First-principles data

* CuPt (No. 123): r²SCAN average volume per atom 13.4 Å³ per atom
* FeIn2 (No. 69): MACE-MPA-0 (machine-learned potential) average volume per atom 19.3 Å³ per atom
* TaVO5 (No. 107): PBEsol average volume per atom 16.9 Å³ per atom; vs lab value: TaVO5 (Pnma): volume = 16.19 Å³/atom (diffraction)
* LuAlO3 (No. 160), (0001)-plane biaxial strain: -3%: PET-OMat-S (machine-learned potential) average volume per atom 11.1 Å³ per atom
* rock-salt CsBr (No. 225): PET-OMat-S (machine-learned potential) average volume per atom 50.6 Å³ per atom
* TaWMo2Si8 (No. 119): PBE average volume per atom 13.9 Å³ per atom
* HfNbN2 (No. 156): PBE average volume per atom 14.1 Å³ per atom
* Co3Pd2Ni3 (No. 6), (001)-plane biaxial strain: +1%: EAM (force field) average volume per atom 12.3 Å³ per atom
* CuTlSe2 (I-42d), -2.25% biaxial strain in the (110) plane: SCAN average volume per atom 24.7 Å³ per atom; vs lab value: unstrained CuTlSe2 (I-42d): volume = 24.81 Å³/atom (diffraction)
* ordered Al0.5Sc0.25In0.25N (No. 10), +1.6% [001] uniaxial strain: SevenNet-l3i5+D3(BJ) (machine-learned potential) average volume per atom 10.1 Å³ per atom
* Pb3Sn2Se5 (C2/m): SCAN average volume per atom 28.3 Å³ per atom
* ordered Hg0.2Cd0.4Zn0.4S (No. 160), (0001)-plane biaxial strain: +1%: PBEsol average volume per atom 23.2 Å³ per atom
* RuCo3Si8 (No. 166), under 6 GPa pressure: PBEsol average volume per atom 12.7 Å³ per atom
* Si5C3Ge2 (I-4m2), +3.6% uniaxial strain along [001]: PBE average volume per atom 14.3 Å³ per atom
* NiVAsO6 (No. 9): PBEsol average volume per atom 12.5 Å³ per atom
* MgCdPb2O4 (P4mm): r²SCAN average volume per atom 16.6 Å³ per atom
* InGaSe2 (I4/mcm): PET-OMAD-S (machine-learned potential) average volume per atom 24.6 Å³ per atom
* ordered Hf1.5Ti1.5C2 (No. 156): PET-OMAD-S (machine-learned potential) average volume per atom 13.6 Å³ per atom
* PbHgSe2 (No. 156): PBE average volume per atom 35.2 Å³ per atom
* L21 FeCo2Si: MACE-MPA-0 (machine-learned potential) average volume per atom 11.1 Å³ per atom
* HfZrTiN3 (No. 12), (001)-plane biaxial strain: +1%: PET-OMat-S (machine-learned potential) average volume per atom 11.3 Å³ per atom
* NbWSi4 (No. 38): PBEsol average volume per atom 14.1 Å³ per atom
* ordered Hf0.5Zr0.5NbO4 (No. 21): r²SCAN average volume per atom 13.7 Å³ per atom
* ordered In0.25Ga0.5Al0.25P (No. 115), +4.5% [001] uniaxial strain: PBEsol average volume per atom 21.8 Å³ per atom
* SbO (No. 221): MACE-MPA-0 (machine-learned potential) average volume per atom 17.0 Å³ per atom
* ordered Si0.5Ge0.25Sn0.25 (No. 8), -1% [100] uniaxial strain: MACE-MPA-0 (machine-learned potential) average volume per atom 24.2 Å³ per atom
* Al3PAs2 (No. 119): PBEsol average volume per atom 22.1 Å³ per atom
* WCrGe2Si2 (No. 38), (100)-plane biaxial strain: -1%: LDA average volume per atom 13.0 Å³ per atom
* AlBSb2 (No. 160): PBE average volume per atom 24.2 Å³ per atom
* rock-salt ScN: TPSS average volume per atom 11.5 Å³ per atom; vs lab value: volume = 11.39 Å³/atom (diffraction)
* rock-salt ZnO: WC average volume per atom 9.7 Å³ per atom; vs lab value: ZnO (P63mc): volume = 11.90 Å³/atom (293 K, diffraction)
* ordered In0.5Ga0.5O (No. 160): PBE+D3(BJ) average volume per atom 15.2 Å³ per atom